HSE06 predicts that Cu2Ga2STe3 (space group C2) (+3.6% shear strain between [100] and [010]) has a computed band gap of 1.39 eV.
HSE06 predicts that Ba2CrTaSO5 (space group I4mm) (remark: not the ground state) has a computed band gap of 2.49 eV.
HSE06 gives ZrSeTe (space group C2/m) (under uniaxial strain of +1.6% in the [100] direction, other dimensions fixed) (remark: doubtful) a computed band gap of 0.26 eV.
HSE06 gives SrLaPd2 intermetallic (space group P4/mmm) a computed band gap of 0.00 eV.
BLYP gives TiIrCuAl (space group F-43m) a computed band gap of 0.00 eV.
r2SCAN0 gives CsClF2 (space group C2/m) a computed band gap of 6.72 eV.
optB88-vdW gives 1T-TaS2 (space group P-3m1) a computed band gap of 0.00 eV.
PBEsol+D3(BJ) predicts that BaRaCaSO6 (space group F-43m) has a computed band gap of 3.30 eV.
Experimentally, WS2 (layer-type, P63/mmc) at ambient pressure has a band gap of 1.35 eV. PBE0-1/3 predicts that 2H-tungsten disulfide (at 4 GPa) has a computed band gap of 2.26 eV.
Measurements on AgCNS (C2/c) find a band gap of 3.4 eV (powder, nanostructure, diffuse reflectance). HSE06 predicts that AgCNS (space group Cm) has a computed band gap of 3.38 eV.
HSE06 gives Ru2Ni (space group C2/c) a computed band gap of 0.00 eV.
HSE06 predicts that Cd2HgZn3S6 (cadmium mercury zinc sulfide) (space group P3m1) (+2% (10-10) biaxial strain) has a computed band gap of 1.70 eV.
r2SCAN+SOC predicts that Ag2Al3 (space group I4/mmm) (on the lattice of Ru2Al3) has a computed band gap of 0.00 eV.
r2SCAN0 gives Sc2InN3 (scandium indium nitride) (space group P-3m1) (at 8 GPa) a computed band gap of 3.10 eV.
PBE0+SOC gives Ba3MoO6 (barium molybdenum oxide) (space group C2/m) (+1% (010) biaxial strain) a computed band gap of 4.04 eV.
HSE06 predicts that RbTlCuAuI4 (space group C2) (under uniaxial strain of -0.5% in the [100] direction) (remark: doubtful: the k-points may have missed a band edge, or a crossing of bands) has a computed band gap of 3.78 eV.